tetragonal strontium zirconium oxide (I4/mcm) / MACE-MPA-0+D3(BJ) (machine-learned potential) / E − E(Pm-3m) -49.24 meV/atom
CuAu-ordered Ga₂PAs (P-4m2) / PET-OMat-S (machine-learned potential) / volume 22 Å³/atom
CuVOTe (P4/nmm), +0.5% biaxial strain in the (001) plane / DFT-PBEsol / out-of-plane strain normal to (001) -0.358 %
Zr₃SeS₅, two-dimensional structure / DFT-PBEsol / ionization energy 6.2 eV
B20 cobalt monosilicide, external pressure of 8 GPa / PET-MAD-S 1.6 (machine-learned potential) / volume 10 Å³/atom
1T-platinum(IV) sulfide (P-3m1) / GFN1-xTB (tight binding) (remark: doubtful: it relaxed to a cell whose proportions differ from the given one's by over 8%; without LO-TO splitting) / highest phonon wavenumber at q = 0 (without LO–TO splitting) 256 1/cm [lab value: PtS2 (P-3m1): highest zone-centre phonon = 343 cm⁻¹ (film, Raman)]
TiTaSi₂ (Pmmm) / DFT (LDA) / volume 15 Å³/atom
Pt₅Te₄ (P2₁/c), same cell size and shape as Pt₅Se₄ / optB88-vdW / density of states within about 0.4 eV of the Fermi energy 0.303 states/eV per atom
ferroelectric LN (R3c) / HSE06@PBE / computed minimum direct band gap 5.483 eV [lab value: smallest direct gap = 4.12 eV (optical absorption)]
Sr₃HfTi₂O₉ (P4/mmm), +2.4% strain along the [001] axis, no transverse cell relaxation / DFT (r2SCAN) / CBM effective mass 0.68 m_0
CsCl-type lead(II) selenide / GFN1-xTB (tight binding) / θ_D from the mean sound velocity 242.0 K [lab value: PbSe (cubic, Fm-3m): Debye temperature = 138 K (single crystal)]
GaB₃N₂P₂ (P-6m2) / r²SCAN+rVV10 (remark: doubtful: it includes the strain energy of another functional's geometry) / heat of formation 0.1 eV per atom
In₂Al₃PAs₄ (Cm) / PBE+D3(BJ) / volume 24 Å³/atom
copper (Cu) / DFT-PBEsol / density of states within about 0.4 eV of the Fermi energy 0.311 states/eV per atom
hexagonal zinc telluride (P6₃mc) / DFT-PBE (remark: doubtful) / mean high-frequency relative permittivity 8.767 / long-wavelength index of refraction (isotropic average) 2.961 [lab value: ZnTe (F-43m): electronic permittivity = 7.28, refractive index = 3.1 (300 K, near band gap, long-wavelength side)]
GaVC₂ (P3m1), +3.6% biaxial strain parallel to (0001) / DFT-PBE / density of states within about 0.2 eV of the Fermi energy 0.314 states/eV per atom
fluorite-type stannic oxide / DFT-PBE / computed band gap 0.2 eV [lab value: SnO2 (rutile, P42/mnm): band gap = 3.8 eV (powder, UV-vis-NIR diffuse reflectance)]
rhombohedral tungsten disulphide, external pressure of 3 GPa / LDA (VWN) / computed minimum direct band gap 1.984 eV [lab value: WS2 (3R, R3m) at ambient pressure: smallest direct gap = 2.06 eV (77 K, A exciton transition energy, exciton binding not added)]
1T-tantalum(IV) selenide (P-3m1), -0.75% biaxial strain parallel to (0001) / r²SCAN+rVV10 / minimum optical phonon frequency ω_min at the Γ point (imaginary modes negative) 150.2 1/cm
diamond (carbon) / DFT-PBEsol / bulk modulus K 451 GPa [lab value: bulk modulus = 433 GPa (diamond)]
SnGeS4 (P2/m), +6.75% shear strain between [010] and [001] / DFT (LDA) (remark: doubtful: it includes the strain energy of another functional's geometry) / E_strain 14.46 meV/atom
Ba₃Au₂ (R-3), -2% biaxial strain parallel to (0001) / CHGNet 0.3.0 (machine-learned potential) / volume 39 Å³/atom
Al5PAs2Sb2 (R3m) / DFT-PBEsol / directionally averaged hole effective mass (harmonic mean) 0.259 m_0
zinc-blende GaSb (F-43m), +1.6% uniaxial strain along [001] / PET-OMat-S (machine-learned potential) (remark: without LO-TO splitting) / highest phonon wavenumber at q = 0 (without LO–TO splitting) 209 1/cm [lab value: unstrained GaSb (zinc blende, F-43m): highest zone-centre phonon = 225.6 cm⁻¹ (Raman scattering)]